* zircon-type ZrSiO$_{4}$, Lu$_{\mathrm{Zr}}$ defect, 1/8 substitution: HSE06 (remark: doubtful) net spin moment of the cell 0.250 μB, largest spin moment on one atom 0.020 μB
* ordered Cd$_{0.5}$Zn$_{0.5}$Se (Pmn2$_{1}$, no. 31), V$_{\mathrm{Se}}^{0}$ defect (next to 3 Cd and 1 Zn), supercell size: 32 atoms: HSE06 calculated widest gap near the Fermi level 2.417 eV, calculated gap between filled and empty levels 2.417 eV; vs observed: undoped Cd0.5Zn0.5Se (alloy, F-43m): band gap = 2.1 eV (experimental value quoted from Adachi's 2009 compilation)
* Al$_{2}$SnO$_{5}$ (Cmcm, no. 63), V$_{\mathrm{Sn}}^{0}$ defect, supercell size: 48 atoms: PBEsol (remark: doubtful: two programs disagree under PBEsol) net spin moment of the cell 4 μB, largest spin moment on one atom 0.783 μB
* Ge2Si3C5, P substituting for Si (site 2 of 3) in a sheet, 1 in 12: r²SCAN lattice constant a 2.899 Å, lattice constant b 2.946 Å, height between the outermost atoms 10.70 Å, mean distance from the doped site to its 4 nearest neighbours 1.766 Å, change in area per atom -0.738 %
* V$_{2}$Co$_{2}$PtNi$_{3}$ (I4mm, no. 107): r²SCAN volume 11.8 Å³/atom
* YInSe$_{3}$ (R3m, no. 160): mTASK hole mass (harmonic mean over directions) 1.024 m_e
* Cd$_{4}$Hg$_{3}$Te$_{7}$ (R3m, no. 160), Mg$_{\mathrm{Cd}}$ defect (site 3 of 4), 1/12 substitution: r²SCAN substitution energy -0.96 eV
* hexagonal PtSn, Si$_{\mathrm{Sn}}$ defect, 1/24 substitution: r²SCAN substitution energy 0.30 eV